DFT results

Compound  Space group  Method  Result  expt.
A15 Cr3Ga  Pm-3n  DFT (r2SCAN)  lattice constant a 4.867 angstrom  a = 4.645 Å (Cr3Si type)
omeiite (OsAs2)  -  MS2  lattice constant a 5.395 angstrom; b lattice parameter 6.167 angstrom; c-axis lattice parameter 2.994 angstrom  a = 5.412, b = 6.19, c = 3.013 Å (on the paper's own axes)
zinc-blende HgTe  -  B3LYP  isotropic modulus of rigidity 14.4 GPa; orientation-averaged Young's modulus 37.8 GPa; polycrystalline Poisson's ratio ν 0.311; C11 44.7 GPa; C12 27.7 GPa; C13 27.7 GPa  shear modulus = 14.7 GPa, Young's modulus = 39.4 GPa (290 K, Hill average from single-crystal stiffnesses), Poisson's ratio = 0.344 (isotropic average of measured elastic constants), C11 = 54.8 GPa (zincblende, 290 K), C12 = 38.1 GPa (zincblende, 290 K)
cubic SiP2O7  Pa-3  r²SCAN+D4  enthalpy of formation -2.5 eV/atom  -